In the lab, unstrained In2O3 (rhombohedral (corundum-type), from the matched diffraction card and hexagonal indexing, R-3c) shows an optical gap of 3.08 eV (powder, UV-visible absorption). rhombohedral In2O3 (biaxial ε_∥ = -1.5%, (11-20) plane) was studied in DD-RSH-CAM+SOC, where its theoretical electronic band gap equals 3.88 eV.
rhombohedral LaPdGaSi (No. 160) was studied in PBEsol, where its B_0 equals 100 GPa.
Within HISS, tetragonal Au4Ag3 (No. 139) is found to have a density of states within about 0.2 eV of the Fermi energy of 0.241 states/eV per atom.
cubic FeTaF6 (No. 225) was studied in r2SCAN (remark: doubtful: the run may have ended in a false, metastable or unconverged electronic or spin state), where its theoretical electronic band gap equals 0.00 eV.
Within r2SCAN, monoclinic LiLu2RuO6 (No. 14) (remark: without LO-TO splitting) is found to have a top zone-centre optical mode of 688 cm⁻¹.
Within r2SCAN+D3(BJ), NbWSe3Te (P3m1) is found to have a lowest q = 0 optical phonon frequency ν_opt (minus sign if imaginary) of 21.13 cm⁻¹.
Within SevenNet-l3i5 (machine-learned potential), monoclinic Ba2CaSnTe4 (No. 10) is found to have a B_0 of 30 GPa.
Within r2SCAN, orthorhombic AuCd (No. 62) (using the AuGa cell parameters) is found to have a density of states within about 0.2 eV of the Fermi energy of 0.277 states/eV per atom.
Within PBEsol, triclinic LaPdO4 (No. 2) is found to have a Debye temperature from elastic constants of 330.3 K.
orthorhombic Sr2MgP2 (No. 36) was studied in r2SCAN, where its crystallographic density D_x equals 3.222 g/cc, its nearest-neighbor distance averaged over all atoms equals 2.770 angstrom, its unit cell dimension a equals 4.335 angstrom, its lattice parameter b equals 16.42 angstrom, its c-axis length equals 7.575 angstrom and its Sr–neighbour distance averaged over the 7 closest atoms equals 3.215 angstrom.
orthorhombic K2CuCl (No. 63) was studied in HSE06, where its density of states within about 0.2 eV of the Fermi energy equals 0.182 states/eV per atom.
monoclinic ordered Ba0.5Sr0.5LaF5 (No. 5) was studied in HSE06, where its electron band mass equals 0.70 mₑ.